Crystal & Symmetry & Case & Method & Remark & Computed band gap Eg [eV] & experiment \\
\hline
CoCu4Pt2 & No. 71 & (0 1 0) surface plane, 3.6 Å film & PBEsol+DMFT & - & 0.00 & - \\
GaNiSc2 & No. 123 & (1 1 0) surface plane, 6.8 Å film & HISS & - & 0.00 & - \\
Fe6Ge4Zr & No. 166 & (0001) surface plane, 6.6 Å film & DFT (LDA) & not the ground state & 0.00 & - \\
Ge2O7Sb2 & No. 12 & - & hybrid DFT (HSE06) & - & 2.78 & - \\
CdI2-type Br2Co & - & two-dimensional crystal, 1 layer & HSE12 & - & 4.27 & Br2Co (P-3m1): band gap 3.0 eV (film, 1 layer, scanning tunnelling spectroscopy) \\
Mn2AsSb & P-6m2 & - & hybrid DFT (HSE06) & - & 0.00 & - \\
CdS & No. 136 & (1 1 0) surface plane, 12.5 Å film & DFT (PBEsol) & - & 0.00 & bulk CdS (hexagonal, P63mc): band gap 2.42 eV \\
As2BaSb & No. 12 & - & HSEsol & - & 0.00 & - \\
La2PtSe & P63/mmc & (11-20) surface, 6.2 Å film & hybrid DFT (HSE06) & - & 0.33 & - \\
Sb5Sc4Ti & No. 139 & (1 1 0) surface plane, 11.5 Å film & vdW-DF2 & - & 0.00 & - \\
BiGaSn2 & No. 122 & (1 1 0) surface plane, 9.1 Å film & WC & - & 0.00 & - \\
Cu5Pd4 & No. 139 & (1 0 0) surface plane, 8.0 Å film & hybrid DFT (HSE06) & - & 0.00 & - \\